orthorhombic SnI₂Cl₆ in No. 44 by HSE06 → calculated E_g 2.6 eV
Sc2IrIn in Fm-3m by r2SCAN → calculated E_g 0.0 eV
orthorhombic CsLuCdSe₃ in No. 63 by r2SCAN with independent particles and HSE06's gap, where absorption reaches 1 per μm → threshold energy hν for an absorption coefficient of 1 per micron 3.16 eV
MoBeGa2 in I4/mmm by r2SCAN → E_form -0.2 eV atom⁻¹
UO3 in Pm-3m by r2SCAN → volume per atom 18 Å^3/atom; vs measured: volume = 17.82 Å³/atom (diffraction)
Li3InTe2I2 in R-3m by r2SCAN+rVV10 → volumetric mass density 5.01 g/cm^3, cohesive energy of the solid 2.94 eV atom⁻¹
tetragonal SrPdSi₃ in No. 107 by isotropic Eliashberg theory in PBEsol → isotropic Eliashberg T_c 1.3 K
rhombohedral AuSb₉ in No. 160 by r2SCAN → volumetric mass density 7.42 g/cm^3, cohesive energy of the solid 2.59 eV atom⁻¹, DOS(E_F) 0.469 per eV per atom